{"formula": "1T-TaS2", "sg": "P-3m1", "case": "sheet, 2 layers", "experiment": "TaS2 (P-3m1): work function 5.2 eV", "xc": "DFT-PBE", "work function [eV]": 5.11}
{"formula": "triclinic Al8C3Si3", "sg": "P-1, #2", "xc": "r2SCAN+rVV10", "density of states within about 0.4 eV of the Fermi level [states/eV per atom]": 0.243}